DFT results

S3 Ta1 Tl1 in Pnma, (0 1 0) surface plane, 5.2 Å slab by HSE06@PBE => electron affinity χ 4.50 eV
lithium tetrathiophosphate (Li₃PS₄) in I-42m by DFT-PBEsol => atomic volume 19.1 Å^3/atom
Ge2 Hf1 Si2 Ti1 in F222, (1 1 0) surface plane, 8.7 Å slab by DFT-r2SCAN => electronic DOS in a window of about ±0.2 eV centered on the Fermi energy 0.482 states/eV per atom
GaAl2As3 in Imm2, (010) surface, 18.3 Å film by DFT (LDA) => VBM depth below vacuum 5.32 eV
lutetium orthoniobate (LuNbO₄) in P2/c by MACE-MPA-0 (machine-learned potential) => atomic volume 12.1 Å^3/atom
BaAl2Te4 in I422, (100) surface, 12.7 Å film by rev-vdW-DF2 => electron affinity χ 3.68 eV
Cu6GaSn in P-6m2 by DFT-r2SCAN => length of lattice vector a 5.352 Å, lattice parameter c 4.232 Å
Ge1 O4 Si1 in P-42₁m, (0 0 1) surface plane, 5.6 Å slab by DFT (LDA) => electron affinity χ 5.63 eV
spinel MnFe2O4 in Fd-3m by DFT-PBEsol (remark: not the ground state; doubtful: it includes the strain energy of another functional's geometry) => enthalpy of formation -1.17 eV atom⁻¹; vs measured: formation enthalpy = -1230 kJ/mol (298 K, thermochemical tables)
double perovskite Ba₂LiOsO₆, Sb on the Os site, site fraction 1/4 by revPBE (remark: doubtful: it includes the strain energy of another functional's geometry) => substitutional energy 0.78 eV
InGa2AlSb4 in P3m1 by PET-MAD-S 1.6+D3(BJ) (machine-learned potential) => atomic volume 30.0 Å^3/atom
Y3In2N5 in R-3m, (11-20) surface, 3.4 Å film by DFT-PBE => mean nearest-neighbour (NN) spacing 2.153 Å, z_max − z_min of the slab's atomic positions 1.577 Å, shortest interatomic distance 2.139 Å
InGaPSb in P3m1, (11-20) surface, 8.4 Å film by DFT-PBEsol => VBM depth below vacuum 4.86 eV
In1 P3 Sb2 in P-6m2, (11-20) surface plane, 7.0 Å slab by DFT-PBE => mean nearest-neighbour (NN) spacing 2.517 Å, z_max − z_min of the slab's atomic positions 4.686 Å, shortest interatomic distance 2.279 Å
Ga1 N2 Sc1 in P3m1, (11-20) surface plane, 8.5 Å slab by SCAN (remark: doubtful: it includes the strain energy of another functional's geometry) => surface energy 1.48 J m⁻²
Al1 B8 Ga1 Lu2 in Amm2 by DFT-r2SCAN => length of lattice vector a 3.557 Å, lattice parameter b 9.245 Å, lattice parameter c 7.257 Å
Al1 Ga3 P4 in P-43m, neutral P vacancy, 32-atom host supercell, chemical potentials taken from the elemental phases by DFT-PBEsol => formation energy E_f 3.67 eV
N3 Ta1 W2 in P31c, neutral Ta vacancy, 36-atom host supercell, chemical potentials taken from the elemental phases by PET-OMat-S (machine-learned potential) => formation energy E_f 0.17 eV
Ca1 O6 Sn1 Sr1 Ti1 in Pmmm by rigid-ion Morse (force field) => atomic volume 12.5 Å^3/atom
N2 Sc1 Y1 in P4/mmm, (1 1 0) surface plane, 9.5 Å slab by HSE03 => electron affinity χ 2.68 eV
Al3 Ga1 P1 Sb3 in Cm by DFT-PBEsol => atomic volume 26.7 Å^3/atom
Co1 Ga5 Ti1 in P4/mmm, W on the Ti site, site fraction 1/4 by DFT-PBE => electronic DOS in a window of about ±0.4 eV centered on the Fermi energy 0.511 states/eV per atom
wurtzite CdS in P63mc, (11-20) surface, 8.4 Å film by DFT (LDA) => VBM depth below vacuum 6.34 eV; vs measured: CdS (P63mc): ionisation energy = 7.26 eV (photoemission)
Al1 As2 B1 in R3m by DFT (LDA) => length of lattice vector a 3.646 Å, lattice parameter c 18.46 Å
MnFePt in P3m1, (11-20) surface, 3.9 Å film by DFT (LDA) (remark: doubtful) => electronic DOS in a window of about ±0.2 eV centered on the Fermi energy 1.635 states/eV per atom
Al1 In1 O3 in R3c, Zn on the Al site, site fraction 1/8 by DFT-PBEsol => length of lattice vector a 5.175 Å, lattice parameter c 13.47 Å, mean distance between the dopant and its 6 nearest neighbours 2.068 Å, relative change in volume per atom 1.955 %
Al5 As8 Ga1 In2 in I-4m2 by DFT-PBEsol => conduction-band effective mass 0.09 m_0
Co4 Fe1 in C2/m, (1 0 0) surface plane, 7.1 Å slab by DFT-PBEsol => electronic DOS in a window of about ±0.2 eV centered on the Fermi energy 0.996 states/eV per atom, near-EF spin polarization -63.14 %, maximum spin magnetic moment on a single atom 2.568 Bohr magnetons
Ni6GeSi in P4/mmm, neutral Ni vacancy (next to 8 Ni and 4 Si), 32-atom cell, from the pure elements by DFT-PBEsol => formation energy E_f 1.66 eV
2H-SnS2 in P-3m1, sheet, 1 layer by DFT (LDA) => hole conductivity effective mass (directional harmonic mean) 0.455 m_0
heazlewoodite (trinickel disulphide), (0001) surface plane, 7.0 Å slab by DFT-PBEsol => mean nearest-neighbour (NN) spacing 2.187 Å, z_max − z_min of the slab's atomic positions 5.940 Å, shortest interatomic distance 2.151 Å
Ge7 Si5 in P3m1, Bi on the Si site (site 4 of 5), site fraction 1/15 by LAK (remark: doubtful) => net spin magnetisation per cell 0.370 Bohr magnetons, maximum spin magnetic moment on a single atom 0.037 Bohr magnetons